First-principles data

With r2SCAN+rVV10, we obtain for ZnLa2Rb2Te5 [Cmcm] an E_form of -1.48 eV atom⁻¹. Calculations on Fe3VTi2C [I4_1/amd] with DFT-r2SCAN yield an E_form of -0.34 eV atom⁻¹. With r2SCAN+rVV10, we obtain for HoO(OH) [Pmn21] an E_form of -2.90 eV atom⁻¹. Calculations on CoNiCl4 [Imma] with r2SCAN+U yield an E_form of -1.05 eV atom⁻¹. With r2SCAN+U, we obtain for monoclinic FeAsO4 an E_form of -1.54 eV atom⁻¹. Experimentally, FeAsO4 (P21/c) has a formation enthalpy of -899 kJ/mol, or -1.553 eV/atom (298.15 K, calorimetry). With r2SCAN+rVV10, we obtain for LaCsTe2 [R-3m] an E_form of -1.76 eV atom⁻¹. Calculations on Cr2CuO7 [C2] with r2SCAN+U yield an E_form of -1.42 eV atom⁻¹. Calculations on LaBa4Li12 [Pmm2] with DFT-r2SCAN yield an E_form of 0.05 eV atom⁻¹. With DFT-PBE, we obtain for VAlCsF6 [Imma] an E_form of -3.08 eV atom⁻¹. Calculations on B7C2N7 [R3m] with DFT-r2SCAN yield an E_form of -1.07 eV atom⁻¹. With r2SCAN+rVV10, we obtain for TcMoN10Cl4 [Cm] an E_form of -0.41 eV atom⁻¹. With r2SCAN+rVV10, we obtain for cubic double perovskite InKCs2Cl6 an E_form of -2.06 eV atom⁻¹. With DFT-r2SCAN, we obtain for BiReO4 [Cmcm] an E_form of -1.58 eV atom⁻¹. Calculations on Sb2O6S [I-42d] with DFT-PBE yield an E_form of -1.28 eV atom⁻¹. Calculations on PbCsF3 [R3c] with DFT-r2SCAN yield an E_form of -2.71 eV atom⁻¹. With DFT-PBE, we obtain for MnCoO3 [R-3] an E_form of -1.35 eV atom⁻¹. Calculations on PbCaBa [F-43m] with DFT-HSE06 yield an E_form of -0.60 eV atom⁻¹. With DFT-r2SCAN, we obtain for MgAlTa2N5 [Cm] an E_form of -1.24 eV atom⁻¹. With DFT-r2SCAN, we obtain for CoFe3P2 [Amm2] an E_form of -0.37 eV atom⁻¹. With r2SCAN+rVV10, we obtain for TaOsTe4 [C2/m] an E_form of -0.28 eV atom⁻¹. Calculations on Nb2NaSe4 [Pnnm] with r2SCAN+rVV10 yield an E_form of -1.15 eV atom⁻¹. Calculations on Sn2MgGd2 [P4/mbm] with DFT-r2SCAN yield an E_form of -0.70 eV atom⁻¹. Calculations on MnRbPO4 [Pna2_1] with r2SCAN+U yield an E_form of -2.48 eV atom⁻¹. With DFT-r2SCAN, we obtain for RhCa2O4 [Pbam] an E_form of -2.27 eV atom⁻¹. With DFT-PBE, we obtain for ZnSe an E_form of -0.71 eV atom⁻¹. In experiments on it, the formation enthalpy is -163 kJ/mol (298 K). With DFT-r2SCAN, we obtain for Fe3Se4 [C2/m] an E_form of -0.33 eV atom⁻¹. In experiments on Fe3Se4 (C2/m), the formation enthalpy is -50.7 kcal/mol (298 K). With DFT-r2SCAN, we obtain for PtZn2O4 [Imma] an E_form of -1.22 eV atom⁻¹. With DFT-PBEsol, we obtain for L12 NiPt3 [Pm-3m] an E_form of -0.06 eV atom⁻¹. Calculations on CuBi2KS4 [Cmc2_1] with r2SCAN+D3 yield an E_form of -0.66 eV atom⁻¹. Calculations on Bi2Na7 [Pn-3m] with DFT-PBE yield an E_form of -0.25 eV atom⁻¹. Calculations on Mo2La2BaO3N4 [I4/mmm] with DFT-r2SCAN yield an E_form of -1.92 eV atom⁻¹. Calculations on Al2Ni2La [I4/mmm] with DFT-r2SCAN yield an E_form of -0.47 eV atom⁻¹.